DFT results

Ge₄C in #74 by DFT-PBEsol -> density 5.458 g/cm³, mean distance to the nearest neighbour 2.259 Å, lattice constant a 3.595 Å, lattice constant b 3.825 Å, lattice constant c 26.77 Å, mean distance from the Ge site to its first shell of neighbours 2.349 Å
CuTa in #63 by DFT-PBEsol -> density 13.91 g/cm³, mean distance to the nearest neighbour 2.569 Å, lattice constant a 2.669 Å, lattice constant b 10.47 Å, lattice constant c 4.178 Å, mean distance from the Ta site to its 13 nearest neighbours 2.811 Å
Sr₂AlNbO₆ in #123 by DFT-r2SCAN -> density 5.392 g/cm³, mean distance to the nearest neighbour 2.084 Å, lattice constant a 3.932 Å, lattice constant c 7.792 Å, mean distance from the Nb site to its 6 nearest neighbours 1.962 Å
MgCu₃O₄ in #6 by DFT-PBEsol -> density 5.205 g/cm³, mean distance to the nearest neighbour 1.913 Å, lattice constant a 5.103 Å, lattice constant b 3.259 Å, lattice constant c 5.375 Å, β of the conventional cell 95.42 °
Al5SbAs4 in R3m by DFT-PBEsol -> density 3.827 g/cm³, mean distance to the nearest neighbour 2.477 Å, lattice constant a 4.085 Å, lattice constant c 50.11 Å, mean distance from the Sb site to its 4 nearest neighbours 2.601 Å
LaTaO4 in P-4m2 by DFT-r2SCAN -> density 8.470 g/cm³, mean distance to the nearest neighbour 2.159 Å, lattice constant a 3.616 Å, lattice constant c 5.757 Å, mean distance from the La site to its 4 nearest neighbours 2.290 Å
LaTi₂BiO₆ in #155 by DFT-PBE -> density 7.210 g/cm³, mean distance to the nearest neighbour 2.103 Å, lattice constant a 5.709 Å, lattice constant c 13.21 Å, mean distance from the Ti site to its 6 nearest neighbours 2.022 Å
CsCl-type HfRu by DFT-PBEsol -> density 14.13 g/cm³, mean distance to the nearest neighbour 2.774 Å, lattice constant a 3.203 Å, mean distance from the Ru site to its 8 nearest neighbours 2.774 Å [experimental value: a = 3.225 Å (diffraction)]
hcp Sr by DFT-PBE -> density 2.633 g/cm³, mean distance to the nearest neighbour 4.249 Å, lattice constant a 4.249 Å, lattice constant c 7.068 Å, mean distance from the Sr site to its 12 nearest neighbours 4.275 Å [experimental value: density 2.543 g/cm³ (hcp, 688 K), a = 4.32, c = 7.06 Å (β, hcp)]
BaGa₂ZrO₆ in #123 by DFT-r2SCAN -> density 6.784 g/cm³, mean distance to the nearest neighbour 2.060 Å, lattice constant a 3.835 Å, lattice constant c 7.722 Å, mean distance from the Ga site to its 6 nearest neighbours 1.936 Å
PtCoGe in #216 by DFT-PBEsol -> density 12.35 g/cm³, mean distance to the nearest neighbour 2.425 Å, lattice constant a 5.601 Å, mean distance from the Co site to its 8 nearest neighbours 2.613 Å
MgSnN₂ in #156 by DFT-PBE -> density 4.916 g/cm³, mean distance to the nearest neighbour 2.065 Å, lattice constant a 3.453 Å, lattice constant c 5.596 Å, mean distance from the Sn site to its first shell of neighbours 2.012 Å